Calculated properties

OsIr2ZnGa2Ge2 in P-4n2 by r²SCAN => ΔE_f -0.25 eV per atom
La6Ni3Pd3P16S in P-43n by r²SCAN => theoretical band-gap energy 0.00 eV
rhombohedral calcium titanium oxide CaTiO3 in R3c by r²SCAN => incompressibility 150 GPa; vs experiment: CaTiO3 (Pnma): bulk modulus 176 GPa
orthorhombic Ta-V-Pt compound TaVPt4 in Pmmm by r²SCAN => calculated density 18.41 g cm⁻³, decomposition energy (negative if stable) 41 meV/atom, cohesive energy 6.56 eV per atom, total density of states (TDOS) at E_F 0.48 per eV per atom
trigonal zinc titanium tungsten oxide ZnTiWO6 in P3 by HSE06 => theoretical minimum direct band gap 4.72 eV, theoretical E_g (with SOC) 4.59 eV, calculated density 6.56 g cm⁻³, decomposition energy (negative if stable) 88 meV/atom
Ag3CdIn4 in I4/mmm, start: r²SCAN by G0W0 from r²SCAN => excited-electron lifetime at 2 eV from one-shot GW 13.4 fs, inelastic mean free path (IMFP) of 2 eV electrons from G₀W₀ 18.8 nm, G0W0 hole lifetime at 2 eV 12.4 fs, hole λ_inel (2 eV, G₀W₀) 14.7 nm, inelastic mean free path (IMFP) of 5 eV electrons from G₀W₀ 4.6 nm
cubic calcium iron titanium oxide CaFe3Ti4O12 in Im-3 by r²SCAN+U => theoretical band-gap energy 1.55 eV
orthorhombic TlTa3O8F2 in Cmmm by HSE06 => magnetic moment 0.00 μB per atom
orthorhombic scandium tungsten boride ScW2B4 in Immm by r²SCAN, with independent particles => film k at 193 nm 2.32, refractive index n of the film at 193 nm 1.89, thickness for OD 3 at 193 nm 46 nm
trigonal strontium zinc nitride SrZn2N2 in P-3m1 by Boltzmann equation in r²SCAN => coherence fraction κ_C/(κ_P + κ_C) at 300 K from r2SCAN BTE calculations 2.77 %, κ_L,max/κ_L,min at 300 K (r2SCAN, BTE) 1.06, smallest eigenvalue of the κ_L tensor at 300 K (r2SCAN-BTE) 8.43 W/(m K), mean fractional phonon linewidth at T = 300 K from r²SCAN Boltzmann transport calculations 3.22 %, r²SCAN-calculated mean κ_ph at 300 K 8.6 W/(m K)
4H-GaN, temperature: 300 by r²SCAN => phonon thermal conductivity along the c axis at 300 K from r2SCAN Boltzmann transport calculations 162.71 W/(m K), increase in κ_L from natural abundance to isotopically pure at 300 K in r2SCAN 38.1 %; vs experiment: GaN (wurtzite, P63mc): thermal conductivity 225 W/(m K) (along c, low defect density, natural isotopes)
NaCl-type HgSe by r²SCAN => V/N 23.6 Å^3/atom; vs experiment: HgSe (F-43m): volume 28.15 Å³/atom (diffraction)